First-principles data

Formula, Space group, System, experiment, Method, Remark, Calculated band gap Eg [eV]
tetragonal HgAgNaO2, No. 107, pressure: 7.5 GPa, -, r2SCAN, -, 0.00
monoclinic ordered Sn0.3Ge0.4Si0.3, No. 8, +3% isotropic strain within the (11-20) plane, -, HSE06, -, 0.00
hexagonal Nb3CoS6, No. 182, "(0001) plane strained biaxially by +3%, remaining dimensions unchanged", "unstrained Nb3CoS6 (P6322): band gap = 0 eV (metallic, no gap)", GFN1-xTB (tight binding), -, 0.00
monoclinic Bi7As3, No. 8, -3% isotropic strain within the (010) plane, -, LDA, -, 0.00
cubic AgGaMn6N2, No. 225, -, -, LDA, -, 0.00
hexagonal FeGe, P6/mmm, -, "band gap = 0 eV (hexagonal kagome (CoSn type), metallic, no gap)", optB88-vdW, -, 0.00
rhombohedral Al2YLaO6, No. 155, -, -, HSE06@PBE, -, 6.70
SnGe2, C2/m, +2% biaxial strain in the (001) plane, -, LDA, -, 0.00
Li5PS4Cl2, Amm2, -0.5% biaxial strain in the (001) plane, -, PBEsol, -, 2.57
Zn3SSeTe, P3m1, -, -, HSE06@PBE, -, 1.12
orthorhombic GaRu, No. 62, -, -, r2SCAN, -, 0.00
ScInGaN3, P3m1, -, -, GW (G0W0 from PBE), -, 1.34
tetragonal InLiSe2, No. 140, -, "InLiSe2 (Pna21): band gap = 2.8 eV (295 K, optical absorption)", RPBE, -, 1.22
tetragonal Y2GaInN4, No. 82, pressure: 10 GPa, -, HSE06@PBE, -, 3.06
CdI2-type NiO2, -, -0.75% isotropic strain within the (0001) plane, -, PBE+D3(BJ), -, 0.82
tetragonal ordered Zr0.5Ti0.5Se2, No. 115, -, -, PBE, doubtful: so small a gap may close between the k-points, 0.02
2H-BaCoO3, P63/mmc, "+2% biaxial strain in the (0001) plane, other dimensions held", -, PBEsol, -, 0.00
rhombohedral ordered Zr0.2Ti0.8N, No. 166, -, -, r2SCAN+SOC, -, 0.00
delafossite TaAgN2, No. 166, -, -, LDA, -, 0.72
4H-SiC, -, starting from P63mc structure 1, "band gap = 3.23 eV (4H, approximate)", GW (G0W0 from PBE), -, 3.13
monoclinic Mo2W2BP, No. 4, uniaxial strain ∥ [100]: +1%, -, optB88-vdW, -, 0.00
tetragonal Bi2GaTl, No. 123, pressure: 3 GPa, -, WC, -, 0.00
marcasite-type RuSb2, No. 58, -, "band gap = 0.29 eV (marcasite, single crystal, electrical resistivity)", PW91, -, 0.00
monoclinic ordered Sn0.5Si0.5O2, No. 4, -, -, SCAN, -, 2.96
KAg3Se2, C2/m, +3% biaxial strain in the (010) plane, "unstrained KAg3Se2 (C2/m): band gap = 1.0 eV (powder, UV-vis spectroscopy)", LDA, -, 0.00
BaTaO3, Pm-3m, -2% biaxial strain in the (111) plane, -, LDA, -, 0.00
rhombohedral SnMn3N, No. 166, +2.4% isotropic strain within the (0001) plane, -, optB88-vdW, -, 0.00
Bi2Sb2Se3TeS2, -, free-standing 2D crystal, -, PBE, -, 0.59
Ba2Ge, Pnma, -, -, PBEsol, -, 0.00
VSe2, -, "free-standing 2D crystal, in the NbSe2 lattice", -, PBEsol, doubtful: the gap is so narrow that the bands may be crossed or inverted, 0.12
tetragonal Zr2TiHfO8, No. 121, uniaxial strain ∥ [001]: -0.75%, -, r2SCAN, -, 3.84
InGaO3, R3c, +1.6% uniaxial strain along [11-20], "unstrained InGaO3 (β-Ga2O3 type, C2/m): band gap = 3.3 eV (approximate)", HSE06@PBE, -, 3.27